First-principles data

PBEsol predicts that In3P2As in P3m1 (-1% biaxial strain in the (0001) plane) has a mean atomic volume of 25.9 Å³/atom.
vdW-DF-C09 gives 2H-tungsten(IV) selenide a mean atomic volume of 20.3 Å³/atom. As measured, it has a volume of 20.15 Å³/atom (diffraction).